First-principles data

Crystal	Symmetry	Case	measured	Functional	Remark	Result
Te2S4	Cmc21	no spin	-	r2SCAN+rVV10	-	calculated band gap E$_{g}$ 1.51 eV
Cr2SnTe5	C2/m	-	-	r2SCAN+rVV10	-	ρ$_{calc}$ 6.50 g/cm^3; decomposition energy (negative if stable) 53 meV atom⁻¹; E$_{coh}$ per atom 3.24 eV atom⁻¹; total density of states (TDOS) at E$_{F}$ 0.41 per eV per atom
rhombohedral Hg1 K4 P2	R$\bar{3}$m, no. 166	-	-	r2SCAN+rVV10	-	formation energy per atom -0.48 eV atom⁻¹
YHf3N3	R3m	-	-	r2SCAN meta-GGA	-	ρ$_{calc}$ 11.25 g/cm^3; decomposition energy (negative if stable) 34 meV atom⁻¹; E$_{coh}$ per atom 7.05 eV atom⁻¹; total density of states (TDOS) at E$_{F}$ 0.35 per eV per atom
tetragonal PbTiO$_{3}$	-	-	-	r2SCANh	-	total magnetic moment per atom 0.00 μ_B/atom
tetragonal B4 O7 Sr1	P4$_{1}$2$_{1}$2, no. 92	-	B4 O7 Sr1 (Pmn21): volume 8.37 Å³/atom (diffraction)	HSE06 hybrid DFT	-	volume 8.4 Å³ per atom
monoclinic C3 P1 Y5	Cm, no. 8	-	-	r2SCAN meta-GGA	-	formation energy per atom -0.62 eV atom⁻¹
hexagonal As1 Gd1 O3	P6$_{3}$/mmc, no. 194	-	-	HSE06 hybrid DFT	-	calculated direct band gap 2.26 eV
Sr2Al2O5	P-3m1	-	-	r2SCAN meta-GGA	-	ρ$_{calc}$ 4.26 g/cm^3; decomposition energy (negative if stable) 279 meV atom⁻¹; E$_{coh}$ per atom 5.76 eV atom⁻¹
orthorhombic Ge2 O5 Ti2	Pnma, no. 62	-	-	r2SCAN+U	-	formation energy per atom -2.42 eV atom⁻¹
MnSc2HfSe6	P-3m1	-	-	r2SCAN+rVV10	-	volume 23.6 Å³ per atom
triclinic Fe1 La2 S4	P$\bar{1}$, no. 2	-	-	HSE06+D3	-	formation energy per atom -2.00 eV atom⁻¹
orthorhombic Ga4 Si1	Pmma, no. 51	-	-	r2SCAN meta-GGA	-	ρ$_{calc}$ 5.53 g/cm^3; decomposition energy (negative if stable) 125 meV atom⁻¹; E$_{coh}$ per atom 3.08 eV atom⁻¹; total density of states (TDOS) at E$_{F}$ 0.31 per eV per atom
monoclinic Hg1 Se5 Zn4	C2, no. 5	-	-	HSE06, with r2SCAN's spin-orbit correction	-	calculated cell absorber E$_{g}$ 1.63 eV
Sr2AlRuO6	Fm-3m	-	-	r2SCAN meta-GGA	-	volume 11.4 Å³ per atom
cubic Cl6 Cs2 Cu1 Ga1	Fm$\bar{3}$m, no. 225	-	-	HSEsol	-	formation energy per atom -1.50 eV atom⁻¹
orthorhombic C1 Ca1 Ti1	Cmme, no. 67	-	-	r2SCAN meta-GGA	-	formation energy per atom -0.61 eV atom⁻¹
(CO2)3(Cl2)	R-3c	(12-32) surface	-	r2SCAN meta-GGA	-	surface energy 0.01 J/m2
orthorhombic As4 Co1 Ni3 Sc1	Pmm2, no. 25	-	-	r2SCAN+rVV10	-	ρ$_{calc}$ 7.16 g/cm^3; decomposition energy (negative if stable) 96 meV atom⁻¹; E$_{coh}$ per atom 4.51 eV atom⁻¹; total density of states (TDOS) at E$_{F}$ 0.47 per eV per atom
monoclinic La1 Mn2 V1	P2$_{1}$/c, no. 14	-	-	r2SCAN meta-GGA	-	total magnetic moment per atom 0.00 μ_B/atom
MoO	C2/m	-	-	r2SCAN meta-GGA	-	total magnetic moment per atom 0.00 μ_B/atom
monoclinic O1 Sn1	P2$_{1}$/c, no. 14	-	O1 Sn1 (P4/nmm): density 6.45 g/cm³ (given as specific gravity)	r2SCAN+U+rVV10	-	ρ$_{calc}$ 5.86 g/cm^3
tetragonal Al2 Co2 Mn2 Si2 Sr1	P4mm, no. 99	-	-	r2SCAN meta-GGA	-	formation energy per atom -0.38 eV atom⁻¹
trigonal Mg22 Si25	P$\bar{3}$, no. 147	no spin	-	r2SCAN meta-GGA	-	volume 20.3 Å³ per atom
trigonal As2 Se1 Zn4	P3m1, no. 156	-	-	r2SCAN+rVV10	-	volume 21.0 Å³ per atom
monoclinic Fe1 O6 Sc2 Y1	P2$_{1}$, no. 4	-	-	r2SCAN+U	-	total magnetic moment per atom 0.00 μ_B/atom
monoclinic Ge1 Mo2 O7	C2/c, no. 15	-	-	r2SCAN+rVV10	-	ρ$_{calc}$ 5.86 g/cm^3; decomposition energy (negative if stable) 55 meV atom⁻¹; E$_{coh}$ per atom 5.61 eV atom⁻¹; total density of states (TDOS) at E$_{F}$ 0.30 per eV per atom
tetragonal C1 P2 Sr2 Y2	P4mm, no. 99	-	-	r2SCAN meta-GGA	the magnetic order is undecided	total magnetic moment per atom 0.02 μ_B/atom
Bi2ZnZrO6	P21/c	-	-	r2SCAN+rVV10	-	volume 13.0 Å³ per atom
tetragonal Pd4 Sb4 Sc1 V2	I$\bar{4}$2m, no. 121	(111) slab	-	r2SCAN meta-GGA	-	surface energy 1.01 J/m2
triclinic Cr3 Si1 V2	P$\bar{1}$, no. 2	-	-	r2SCAN meta-GGA	-	total magnetic moment per atom 0.00 μ_B/atom
trigonal Ba1 Mn3 S4	P3$_{1}$21, no. 152	-	-	r2SCAN meta-GGA	the magnetic order is undecided	total magnetic moment per atom 0.21 μ_B/atom